Computed values

the strontium gold antimonide Sr2Au2Sb [P4/mbm, no. 127] was studied in SOGGA, where its formation energy from the elements equals -0.69 eV per atom. Within DFT (r2SCAN), a neutral Bi vacancy defect (site 1 of 2) in intermetallic RbKSn2Bi2 [P3m1, no. 156] (cell size N_atoms = 24) is found to have an avg. 1NN radial relaxation around the defect (+ outward, − inward) of -0.411 Å and a maximum host-atom displacement of 0.412 Å. Within MACE-MPA-0 (machine-learned potential), Ba3La3AsP2Se3 [Cm, no. 8] is found to have a B0 of 52 GPa. Within hybrid DFT (HSE06), Zr5NbBC4 [C2/m, no. 12] is found to have a calculated band gap of 0.00 eV. Experiment gives undoped CuAlTe2 (I-42d) a band gap of 2.06 eV. Within optB88-vdW, a Pd-for-Al substitution in copper aluminum ditelluride [I-42d, no. 122] (1-in-8 replacement) is found to have a calculated largest energy gap near the Fermi level of 0.922 eV and a calculated E_gap (HOMO-LUMO) of 0.000 eV. Within DFT (r2SCAN), a Hg-for-In substitution in indium chromium oxide InCrO2 [R-3m, no. 166] (1-in-7 replacement) (remark: doubtful: it includes the strain energy of another functional's geometry) is found to have a substitutional energy of 1.01 eV. The (010) surface plane of magnesium yttrium hafnium oxide MgY2HfO6 [P21/c, no. 14] (8.5 Å thick) was studied in hybrid DFT (HSE06), where its ionization potential equals 6.71 eV. The (100) surface of Sr5Se4Te [I4/m] (5.0 Å film) was studied in DFT (r2SCAN), where its electron affinity χ equals 1.73 eV. Within HSEsol+SOC, BiSO3F(001) surface [P21/m, no. 11] (12.9 Å thick) (remark: doubtful: it includes the strain energy of another functional's geometry) is found to have a surface energy σ of 0.33 J/m². VCu3Ru5 [Imm2] was studied in r2SCAN+D3(BJ)-ATM (remark: doubtful: it includes the strain energy of another functional's geometry), where its ΔH_mix relative to VRu8 (I4/mmm) and VCu8 (I4/mmm) equals 25.01 meV/atom. Within hybrid DFT (HSE06), MnGe2 [Fmmm] is found to have a calculated band gap of 0.00 eV. Within hybrid DFT (HSE06), tetragonal silver indium selenide(110) surface (10.7 Å thick) is found to have an electron affinity χ of 4.39 eV. Pd2SeS3 [P21] was studied in DFT (r2SCAN), where its DOS near EF (about ±0.4 eV) equals 0.126 states/eV per atom. The (10-10) surface plane of potassium zinc antimonide K4ZnSb2 [R-3m, no. 166] (8.6 Å thick) was studied in BEEF-vdW, where its ionization potential equals 2.63 eV. Within LDA (VWN), a neutral Ti vacancy defect (site 1 of 2) in titanium tungsten silicide Ti3WSi8 [C222, no. 21] (cell size N_atoms = 24) is found to have a DOS near EF (about ±0.4 eV) of 0.334 states/eV per atom. Within DFT-PBEsol, a Pd-for-Pt substitution in intermetallic CoPtCu2 [P4mm, no. 99] (1-in-8 replacement) is found to have a DOS near EF (about ±0.4 eV) of 0.790 states/eV per atom, a near-EF spin polarization of -48.04 %, a net magnetic moment of the simulation cell (spin only) of 15.05 μB and a largest local magnetic moment (spin contribution) of 1.721 μB. Within EAM (force field), intermetallic Fe3Pt2Ni(100) surface [C2/m, no. 12] (19.2 Å thick) is found to have a surface energy σ of 2.56 J/m². The (11-20) surface of MgCd3Se3Te [P3m1] (8.7 Å film) was studied in HISS, where its calculated band gap equals 2.72 eV. A Zn-for-Ga substitution in intermetallic Sr2Au3Ga [Pmm2, no. 25] (1-in-4 replacement) was studied in mBEEF (remark: doubtful: it includes the strain energy of another functional's geometry), where its substitutional energy equals 0.30 eV. ReB2-type tungsten diboride [P63/mmc, no. 194] was studied in DFT (LDA), where its DOS near EF (about ±0.2 eV) equals 0.125 states/eV per atom. Within rVV10, ordered Si0.25Ge0.75S2 [P1, no. 1] is found to have an average volume per atom of 24.2 Å³/atom. Within MS-B86bl, the (001) surface of ZrS2 [Fd-3m] (12.9 Å film) is found to have an electron affinity χ of 5.03 eV. Within r2SCAN+D3(BJ), a sheet of thiodithiazyl dichloride [P21, no. 4] (3-layer slab) is found to have a cleaving energy of 0.29 J/m². Within r2SCAN+SOC, Sc5GeS5 [C2/m, no. 12] is found to have an average volume per atom of 19.9 Å³/atom. Ti substituting for In (11-fold site) in Pd2In3 [P-3m1] (11.1% Ti) was studied in DFT (r2SCAN), where its a equals 4.549 Å, its c-axis lattice parameter equals 5.507 Å, its mean dopant-site bond length (CN = 11) equals 2.950 Å and its volume change per atom equals -1.186 %. Within BEEF-vdW, CsCl-type DyAl(110) surface (5.0 Å thick) is found to have a calculated band gap of 0.00 eV. Within DFT (r2SCAN), the niobium nickel arsenide Nb4NiAs [P4/mcc, no. 124] is found to have a DOS near EF (about ±0.4 eV) of 0.804 states/eV per atom. Within DFT-PBEsol, the (11-20) surface of CdZn2Se2Te [P3m1] (8.4 Å film) is found to have a surface energy σ of 0.31 J/m². the ruthenium nickel silicide Ru4NiSi5 [C2/m, no. 12] was studied in PET-OMat-S (machine-learned potential), where its lowest zone-center optical phonon frequency (negative if imaginary) equals 51.54 cm⁻¹. Within hybrid DFT (HSE06), the (100) surface of K2NaTiOF5 [I4mm] (11.7 Å film) is found to have a surface energy σ of 0.39 J/m². intermetallic LaPd4Sn2 [P42/mnm, no. 136] was studied in MACE-MPA-0 (machine-learned potential), where its average volume per atom equals 20.5 Å³/atom. Neutral Zn on the Hg site (next to 3 Se and 1 Te) in Hg2Zn4SeTe5 [P3m1, no. 156] (48-atom simulation cell, with respect to the elemental phases) was studied in r2SCAN+SOC (remark: doubtful: it includes the strain energy of another functional's geometry), where its E_form equals -0.77 eV.